Calculations on AlScN$_2$ (R3m) (cell parameters taken from GaAlN$_2$) with DFT (PBEsol) yield a computed VBM–CBM gap of 2.9 eV. Calculations on Ga2AlAs3 (P-4m2) with PBE+D3(BJ) yield a computed VBM–CBM gap of 0.8 eV. Calculations on W6PtCu (Pm-3) with DFT (PBEsol) yield a computed VBM–CBM gap of 0.0 eV. With r2SCAN+SOC, we obtain for TaGe (F$\bar{4}$3m) a computed VBM–CBM gap of 0.0 eV. With r2SCAN meta-GGA, we obtain for Al$_3$Co (P$\bar{6}$m2) a computed VBM–CBM gap of 0.0 eV. With LDA (VWN), we obtain for CuNi$_2$Co$_5$ (P3m1) a computed VBM–CBM gap of 0.0 eV. Calculations on SnSiSe$_4$ (C2) ((001) plane strained biaxially by +0.5%) with HSE06@PBE yield a computed VBM–CBM gap of 1.8 eV. Calculations on NiTi$_2$ (I4/mcm) (cell parameters taken from Zr$_2$Ni) with DFT-LDA yield a computed VBM–CBM gap of 0.0 eV. With PBE0@PBE, we obtain for Cs2PbSnBr6 (P4/m) (on the lattice of Cs2PbSnI6) a computed VBM–CBM gap of 2.8 eV. Calculations on MgAl2HfO6 (R32) with HSE06 hybrid DFT yield a computed VBM–CBM gap of 5.4 eV. With DFT (PBEsol), we obtain for alpha-silicon nitride (biaxially strained by -2.4% in the (0001) plane, cell otherwise fixed) a computed VBM–CBM gap of 4.9 eV. Measurements on unstrained Si3N4 (P31c) find an optical gap of 5.6 eV (powder, diffuse reflectance edge). Calculations on yttrium oxide (P2$_1$/m) with r2SCAN meta-GGA yield a computed VBM–CBM gap of 3.3 eV. When Y2O3 (Ia-3) is measured, the band gap is 5.6 eV (approximate). With HSE06 hybrid DFT, we obtain for Ge$_2$ZrTiO$_6$ (I4mm) (at 10 gigapascals) a computed VBM–CBM gap of 2.3 eV. With HSE06 hybrid DFT, we obtain for TaNb3As2P2 (Cm) (-0.8% uniaxial strain along [010]) a computed VBM–CBM gap of 0.0 eV. Calculations on AlInO$_3$ (R32) ((0001) plane strained biaxially by -1.5%) with HSE06@PBE yield a computed VBM–CBM gap of 4.4 eV. With TPSS, we obtain for Nb$_2$CAs MAX phase (biaxially strained by +1.5% in the (0001) plane, cell otherwise fixed) a computed VBM–CBM gap of 0.0 eV. In experiments on unstrained Nb2CAs (MAX phase, P63/mmc), the band gap is 0 eV (a metal, no gap).